[PBEsol] ScTaO4 in Cmmm, No. 65: K_0 = 203 GPa
[PBEsol] SrAu5 in F-43m, No. 216: atomic volume = 19.8 A^3/atom [measured: SrAu5 (P6/mmm): volume = 21.10 Å³/atom (diffraction)]